Simulation summary

Formula, Symmetry, Case, Theory, Remark, Result, experiment
Ge2 Se1 Te1, #123, 1 GPa, LAK, -, volume 25.7 Å³ per atom, -
chromium thiobromide, #59, 6 GPa, DFT-PBEsol, -, largest local magnetic moment (spin contribution) 2.735 μ_B, "CrSBr (orthorhombic FeOCl-type, Pmmn) at ambient pressure: ordered moment = 3.09 μB (for Cr, 1.8 K, neutron powder diffraction)"
InGaSe2, P3m1, -, rev-vdW-DF2, -, volume 27.3 Å³ per atom, -
Al1 Au1 Ni2 Sb2, #160, (0001) plane strained biaxially by -2.4%, r2SCAN+rVV10, -, theoretical electronic band gap 0.00 eV, -
Ir2 Pt1 Si4 Ti1, #6, uniaxial strain ε = -1% along [010], PET-OMat-S (machine-learned potential), -, volume 15.3 Å³ per atom, -
Cd1 Mg2 O4 Zn1, #6, -, HSE06@PBE, -, theoretical electronic band gap 2.67 eV, -
Cr3 P1, #82, (001) plane strained biaxially by +1%, DFT (LDA), doubtful, theoretical electronic band gap 0.00 eV, -
YbC6, P63/mmc, -2.25% biaxial strain in the (0001) plane, DFT-PBEsol, doubtful, average DOS within approximately ±0.4 eV of the Fermi level 0.335 states/eV per atom; E_strained − E_unstrained 27.11 meV/atom; ⟨σ∥⟩ (tension positive) -19.78 GPa, -